DFT results

With HISS, we obtain for Cu₄PbSiS₄Se₂ in #8 (-3.6% (001) biaxial strain) (remark: doubtful) a calculated smallest direct gap of 0.331 eV.
With PBEsol, we obtain for In (indium) in #194 (remark: doubtful) an average Fermi velocity of 13.05 10⁵ m/s.
Calculations on LaPtAuAl₂ in #129 with PET-MAD-S 1.6 (machine-learned potential) yield a lowest Γ-point phonon frequency excluding acoustic modes (imaginary reported as negative) of 46.24 cm-1.
With HISS, we obtain for Y₂Se₃ (yttrium(III) selenide) in #164 (+2.25% [11̄00]/[0001] shear strain) a calculated smallest direct gap of 2.624 eV, a harmonic mean of the directional hole effective masses of 0.301 m_0 and a median optical transition energy of 5.617 eV.
With HSE06, we obtain for TiCrP in #189 (+1.6% (0001) biaxial strain) a density of states N(E) averaged over approximately E_F ± 0.2 eV of 0.300 states/eV per atom, a strain energy E_s of 9.347 meV atom⁻¹ and an average of the two in-plane principal stresses (tension taken as positive) of 7.253 GPa.
Calculations on Ni₃Pb₄ in #166 with MACE-MPA-0 (machine-learned potential) yield a G_H of 26.19 GPa, a Hill-averaged Young's modulus of 69.76 GPa, an elastic stiffness constant C11 of 100.5 GPa, an elastic stiffness constant C12 of 49.00 GPa, an elastic stiffness constant C13 of 60.84 GPa and an elastic stiffness constant C33 of 81.35 GPa.
Calculations on C2I4O2Pt2 in C2/c (-1.6% biaxial strain in the (010) plane) with HSE06+D3(BJ) (remark: doubtful) yield a m_e* of 1.91 m_0.
With HSE06, we obtain for Nb₄Ni₃ in #191 a density of states N(E) averaged over approximately E_F ± 0.2 eV of 0.730 states/eV per atom, a G_H of 109.8 GPa, a Hill-averaged Young's modulus of 280.5 GPa, an elastic stiffness constant C11 of 374.6 GPa, an elastic stiffness constant C12 of 124.2 GPa and an elastic stiffness constant C13 of 122.0 GPa.
With r2SCAN, we obtain for LiGe6 in Cmcm an E_form of 0.07 eV atom⁻¹.
Calculations on U₂RhIn₈ in #123 with LDA (remark: not the ground state; doubtful: it includes the strain energy of another functional's geometry) yield an E_form of -0.09 eV atom⁻¹.
With r2SCAN+D3(BJ), we obtain for TaW3SSe7 in P3m1 (-1% uniaxial strain along [11-20]) a strain averaged over the two transverse directions of 0.188 %.
With WC, we obtain for InSbSe₂ in #15 a calculated electronic band gap of 0.00 eV.
With PBE+U, we obtain for Sr₃Mn₂O₇ in #139 a lattice parameter a of 3.849 angstrom and a lattice parameter c of 20.30 angstrom.
With r2SCAN, we obtain for Zn₂SnAs₃ in #8 (ordered Cm structure) an E_form of -0.18 eV atom⁻¹.
Calculations on C₂N₂Se₃ in #62 with r2SCAN+D3(BJ) yield a lattice parameter a of 9.980 angstrom, a b-axis length of 13.39 angstrom, a lattice parameter c of 4.414 angstrom, a crystal density of 3.253 g cm⁻³ and a mean nearest-neighbor separation of 1.524 angstrom. As measured, it has a = 10.054, b = 13.332, c = 4.454 Å (125 K, diffraction, on the paper's own axes).
Calculations on Co₈RuIr in #156 with r2SCAN (remark: doubtful: it includes the strain energy of another functional's geometry) yield an E_form of 0.09 eV atom⁻¹.
With HSE06, we obtain for Nb₂Co in #140 (remark: doubtful: it includes the strain energy of another functional's geometry) an E_form of 0.03 eV atom⁻¹.
With PET-OMat-S (machine-learned potential), we obtain for C₄H₁₂Cl₂CoN₂₀ in #104 a lowest Γ-point phonon frequency excluding acoustic modes (imaginary reported as negative) of -67.03 cm-1.
With HSE06, we obtain for Lu₃CuGeS₇ in #173 (external pressure of 10 GPa) a calculated electronic band gap of 2.76 eV.
Calculations on NbFeBC in #129 (in the unit cell of HfFeBC) with PBEsol yield a density of states N(E) averaged over approximately E_F ± 0.2 eV of 0.479 states/eV per atom, a spin polarization ratio near the Fermi energy of -0.65 %, a largest local spin magnetic moment μ_spin of 1.698 Bohr magnetons, a MAE (positive for easy axis) of 0.100 meV atom⁻¹, a MAE per unit volume (positive for easy-axis anisotropy) of 1.552 MJ/m³ and a μ_orb of the most magnetic element of 0.042 Bohr magnetons.
Calculations on Ru₆Cd₅P in #71 with PET-OMat-S (machine-learned potential) yield a bulk modulus of 130 GPa.
With PBEsol, we obtain for TiMoMgC in #186 a bulk modulus of 125 GPa.
With revTPSS, we obtain for Ca₂SiSe₄ in #11 (remark: doubtful: it includes the strain energy of another functional's geometry) an E_form of -1.39 eV atom⁻¹.
With r2SCAN+D3(BJ), we obtain for C₂₉H₂₃OP in #9 (external pressure of 2 GPa) (remark: without LO-TO splitting) a highest-frequency Γ mode without LO–TO splitting of 3264 cm-1.
Calculations on CdGa₄As₄Se in #160 (uniaxially strained by +1% along [112̄0]) with PBEsol yield a strain energy E_s of 0.612 meV atom⁻¹ and a tension-positive uniaxial stress of 0.924 GPa.
Calculations on C₆H₁₈N₈O₆Se₂ in #2 with PBEsol+D3 yield a m_e* of 2.09 m_0.
Calculations on CsCaI₃ (cesium calcium iodide) in #63 (in the unit cell of CsPbI₃) with GW (G₀W₀@r2SCAN) yield a calculated smallest direct gap of 6.116 eV.
Calculations on ZnSnO₃ (zinc metastannate) in #155 with PBEsol+D3(BJ) (remark: without LO-TO splitting) yield a highest-frequency Γ mode without LO–TO splitting of 643 cm-1.
Calculations on CaPtO₃ in #182 with MACE-MPA-0 (machine-learned potential) yield an average volume per atom of 14.0 Å³ per atom. Experiment gives CaPtO3 (Cmcm) a volume of 11.40 Å³/atom (diffraction).
With rVV10, we obtain for SnClF₃ in #63 (external pressure of 3 GPa) a calculated smallest direct gap of 1.658 eV.
Calculations on CsMg₄SbAs₂ in #123 (-1% (100) biaxial strain) with HSE06 yield a lattice parameter c of 11.05 angstrom, a crystal density of 3.657 g cm⁻³, a mean nearest-neighbor separation of 2.832 angstrom, a shortest Mg nearest-neighbour distance of 2.621 angstrom, a longest Mg–neighbour distance in the first coordination sphere of 3.212 angstrom and a lattice strain Δd/d_0 of the (100) planes of 0.295 %.
Calculations on MnHg3Se4 in P-43m (spins ferromagnetic) with WC yield a magnetic moment of 0.62 μB/atom.